perovskite-type LaRh3B
functional: LDA
theoretical VBM–CBM gap: 0.00 eV
measured: band gap = 0 eV (a metal, no gap)